Computed values

crystal & space group & system & functional & remark & result & expt. \\
\hline
PtCoFe$_6$ & P4/mmm & ε_[110] = -1%, uniaxial & MACE-MPA-0 (machine-learned potential) & - & volume 12 Å³/atom & - \\
ordered Mg$_{0.5}$Zn$_{0.5}$In$_2$O$_4$ & F$\bar{4}$3m & - & PBE & - & volume 13 Å³/atom & - \\
Cu$_3$AgRh$_2$ & Pm & - & r2SCAN & - & density of states within about 0.2 eV of the Fermi level 0.756 states/eV per atom & - \\
ordered CdSnS$_{1.5}$Te$_{0.5}$ & P3m1 & at the lattice parameters of Cd$_2$Zn$_2$S$_3$Te & HSE06 & - & theoretical band gap 0.0 eV & - \\
ordered W$_{0.5}$Mo$_{0.5}$O$_3$ & P2$_1$ & ε_[010] = -1.5%, uniaxial & PBEsol & doubtful & mean electron effective mass 0.58 m_e & - \\
PbAs & P$\bar{6}$m2 & - & TPSS & - & theoretical band gap 0.0 eV & - \\
Al & - & - & PBEsol & doubtful & mean Fermi velocity 14.46 10⁵ m/s & - \\
B2 AlRh & - & at 3 gigapascals & PBE & - & density of states within about 0.2 eV of the Fermi level 0.282 states/eV per atom; mean Fermi velocity 5.591 10⁵ m/s & - \\
TaNbW2S8 & P1 & -3% biaxial strain in the (100) plane, other dimensions held & r2SCAN+D3(BJ) & doubtful: the average over energy may be far from the value at the Fermi level itself, and can even change the other way & density of states within about 0.4 eV of the Fermi level 0.400 states/eV per atom & - \\
SnMo$_2$TiS$_8$ & C2/m & - & PBEsol & - & lattice constant a 11.45 Å; lattice constant b 6.461 Å; lattice constant c 7.376 Å; density 4.355 g/cm³; mean distance to the nearest neighbour 2.414 Å; β of the conventional cell 120.7 ° & - \\
CuAg$_2$Mo$_2$ & I4mm & - & PBEsol & - & density of states within about 0.2 eV of the Fermi level 0.726 states/eV per atom & - \\
SnSe & - & nanosheet, at the lattice parameters of GeSe & PET-OMAD-S (machine-learned potential) & without LO-TO splitting & highest zone-center phonon frequency 171 cm-1 & - \\
ordered Hf$_{0.5}$Zr$_{0.5}$O$_2$ & C2/m & - & LAK & - & theoretical smallest direct gap 5.566 eV & - \\
GeSi$_2$ & Imma & at 6 gigapascals & GW (G0W0 from PBEsol) & - & theoretical band gap 0.8 eV & - \\
baddeleyite-type NbNO & P21/c & +1.5% biaxial strain in the (001) plane & HSE06@PBE & - & theoretical band gap 3.0 eV & NbNO (P21/c): optical gap = 2.1 eV (at an unstated temperature, on a film) \\
zinc-blende LiF & F-43m & - & LDA & - & energy relative to the rocksalt structure 68.03 meV/atom & - \\
baddeleyite-type TiO$_2$ & P2$_1$/c & +1.5% [001]/[010] shear strain & PBE & - & energy relative to the unstrained cell 0.313 meV/atom; shear stress 0.664 GPa & - \\
CoPt3Ni4Si8 & Cm & -1.5% uniaxial strain along [001] & PBEsol & - & density of states within about 0.4 eV of the Fermi level 0.275 states/eV per atom; energy relative to the unstrained cell 1.738 meV/atom; uniaxial stress, positive in tension -2.750 GPa & - \\
PtMoS$_4$ & P$\bar{6}$m2 & ε_[11$\bar{2}$0] = -1.6%, uniaxial & PBE & - & density of states within about 0.2 eV of the Fermi level 0.553 states/eV per atom & - \\
Cu$_2$CsI$_3$ & Cmcm & - & WC & - & lowest optical phonon at the zone centre (negative if imaginary) -34.45 cm⁻¹ & - \\
CuAl & P$\bar{6}$m2 & ε_[1$\bar{1}$00] = +1%, uniaxial & PBE & - & volume 14 Å³/atom & unstrained CuAl (C2/m): volume = 14.03 Å³/atom (diffraction) \\
MgCdZrGeO6 & R3 & - & PBE0@PBE & - & theoretical band gap 5.5 eV & - \\
PbSi$_4$C$_7$ & P$\bar{6}$ & - & PBE+D3(BJ) & doubtful: the gap is so narrow that the bands may be inverted & mean electron effective mass 0.05 m_e & - \\
ordered Cd$_{0.5}$Hg$_{0.25}$Zn$_{0.25}$S & P3m1 & under biaxial strain of -1.6% in the (0001) plane & r2SCAN & - & theoretical band gap 1.0 eV & - \\